Simulation summary

Calculations on a 2D slab of trigonal WSSe (space group P-3m1) (2-layer slab) with DFT (PBE) yield a calculated minimum direct band gap of 1.798 eV. In experiments on WSSe (alloy, P63/mmc), the optical gap is 1.77 eV (1 layer, micro-photoluminescence peak).
With HSE06@PBE, we obtain for the (11-20) surface plane of trigonal aluminum yttrium oxide (AlYO3) (space group P3m1) (9.9 Å thick film) a calculated VBM–CBM gap of 5.0 eV.
Calculations on trigonal ordered Al0.25In0.75GaO3 (space group P-3m1) with DFT (PBE) (remark: doubtful: the cell and its end members may not have kept one structure) yield a mixing energy relative to InGaO3 and AlGaO3 in the P63/mmc structure of 24.90 meV/atom.
With PET-OMAD-S (machine-learned potential), we obtain for tetragonal Zr3Ga2 intermetallic (space group P4/mbm) an atomic volume of 19 Å^3/atom. Measurements on it find a volume of 19.94 Å³/atom (diffraction).
With hybrid DFT (HSE06), we obtain for a neutral Sb vacancy in AlSb (space group F-43m) (32-atom cell) (remark: doubtful) a M_tot per cell of 1 Bohr magnetons.
With PBE0, we obtain for AlIn3S6 (space group R3) a calculated widest gap in the density of states around EF of 2.669 eV and a calculated occupied-unoccupied gap of 2.669 eV.
With DFT (PBEsol), we obtain for the (001) surface plane of monoclinic ordered Hf0.5Zr0.5O2 (space group P21/c) (10.7 Å thick film) an ionisation energy of 6.6 eV.
Calculations on nitrogen on the oxygen site in orthorhombic ZrO2 (zirconium(IV) oxide) (space group Ccce) (25% N-doped, under -3.6% (110) epitaxial strain) with RPBE yield a M_tot per cell of 0.982 Bohr magnetons and a largest local magnetic moment (spin contribution) of 0.618 Bohr magnetons.
Calculations on W3MoS2Se6 (space group P3m1) with DFT (PBE) yield a calculated widest gap in the density of states around EF of 0.635 eV and a calculated occupied-unoccupied gap of 0.635 eV.
Calculations on a 2D slab of BiSbI2Br4 with DFT (PBE) yield a ΔHf of -0.7 eV/atom.
Calculations on Pb3CdSeSTe2 (space group P1) with DFT (PBEsol) yield a ΔHf of -0.4 eV/atom.
With DFT (PBE), we obtain for monoclinic ordered Ga0.5Al0.25In0.25P (space group Pm) a calculated VBM–CBM gap of 1.3 eV.
Calculations on a neutral molybdenum monovacancy (site 1 of 2) in monoclinic ordered W0.6Mo0.4N (space group Cm) (30 atoms per supercell, pure elements as reference) with DFT (r2SCAN) yield a formation enthalpy of -1.7 eV.
With DFT (PBEsol), we obtain for a neutral phosphorus monovacancy (site 2 of 4) in triclinic ordered Ga0.5Al0.5P (space group P1) (32 atoms per supercell, pure elements as reference) a formation enthalpy of 3.7 eV.
With DFT (PBEsol), we obtain for cubic MgSc2Al intermetallic (space group Fm-3m) a density of states within about 0.2 eV of the Fermi energy of 0.661 states/eV per atom and a mean Fermi speed of 3.099 10⁵ m/s.
Calculations on a neutral Ga-on-C antisite in Ti4GaC2Bi (space group P-6m2) (32-atom cell, from the pure elements) with DFT (PBE) (remark: doubtful) yield a formation enthalpy of 4.0 eV.